SnS2 in I4/mcm
functional: r2SCAN
V/N: 22.6 Å3/atom

rhombohedral KRhS2 in R-3m
functional: r2SCAN
V/N: 23.5 Å3/atom

rhombohedral ScAuF6 in R-3
functional: HSE06
V/N: 16.0 Å3/atom

corundum-type manganese sesquioxide
functional: r2SCAN
V/N: 10.1 Å3/atom
experiment: Mn2O3 (Ia-3): volume = 10.43 Å³/atom (diffraction)